Q: What does MACE-MPA-0 (machine-learned potential) give for NdB6 (Pm-3m)?
A: The atomic volume is 10.3 Å³/atom.
When it is measured, the volume is 10.05 Å³/atom (diffraction).